KCa₄AsO₃ in P-6m2, No. 187, (10-10) in-plane biaxial strain of -3%, no out-of-plane cell relaxation by HSE06@PBE => theoretical band gap 2.12 eV
BaTi₂SnO₆ in Fm-3m, No. 225 by SevenNet-0 (machine-learned potential) => softest optical mode frequency at q = 0 (negative if unstable) -225.8 cm⁻¹
cubic zirconium oxide in Fm-3m, No. 225 by DFT (LDA) => softest optical mode frequency at q = 0 (negative if unstable) 267.2 cm⁻¹
PdMnSb in I-4m2, No. 119 by DFT-PBE (remark: not the ground state) => volume 20.2 Å³ per atom; vs observed: PdMnSb (F-43m): volume 20.16 Å³/atom (diffraction)
epsilon-tantalum mononitride in P-62m, No. 189 by DFT (LDA) => B0 346 GPa; vs observed: bulk modulus 288 GPa (powder, synchrotron X-ray diffraction in a diamond anvil cell)
AlPN₂ in P-6m2, No. 187 by DFT-HSE06 => theoretical band gap 0.00 eV
LaMn₂Ge₂ in I4/mmm, No. 139 by DFT-PBE => volume 18.3 Å³ per atom
AlBN₂ in P3m1, No. 156 by GW (G₀W₀@PBEsol) => theoretical lowest direct band-gap energy E_dir 6.622 eV
α-Zr in P63/mmc, -1.2% biaxial strain in the (0001) plane by DFT-PBEsol (remark: without LO-TO splitting) => ω_max(Γ) 168 cm⁻¹
Sr₂Cu₂SiGe in Pmm2, No. 25 by vdW-DF2 => volume 25.0 Å³ per atom
scandium orthotantalate in P2₁, No. 4, under biaxial strain of +1.5% in the (100) plane by DFT (LDA) => energy difference ΔE with respect to the unstrained lattice 6.229 meV atom⁻¹, half-trace of the in-plane stress tensor (compression negative) 6.216 GPa
SbB₃N₄ in P-6m2, No. 187 by r²SCAN+rVV10 => DOS near EF (about ±0.2 eV) 0.289 states/eV per atom